RbYF4 (space group P4/mmm) was studied in HSE06, where its theoretical band gap equals 8.1 eV.
ZnCuAgGeTe4 (space group #82) was studied in r2SCAN-L, where its theoretical band gap equals 0.0 eV.
GaCu4La (space group #65) was studied in r2SCAN+SOC, where its theoretical band gap equals 0.0 eV.
Within HISS, La3AlO (space group Pm-3m) (+1.12% shear strain between [110] and [001]) is found to have a theoretical band gap of 0.0 eV.
Within HSE06, AlSb (space group F-43m) (at 2 GPa) is found to have a theoretical band gap of 1.7 eV. In experiments on AlSb (cubic, F-43m) at ambient pressure, the band gap is 1.62 eV (298 K).
Al3Ba (space group #47) was studied in HSE06, where its theoretical band gap equals 0.0 eV.
Within HSE12, Co (space group #223) is found to have a theoretical band gap of 0.0 eV. As measured, Co (P63/mmc) has a band gap of 0 eV (a metal, no gap).
CuAuSrSi2 (space group #119) (+1.6% uniaxial strain along [001]) was studied in MS2, where its theoretical band gap equals 0.0 eV.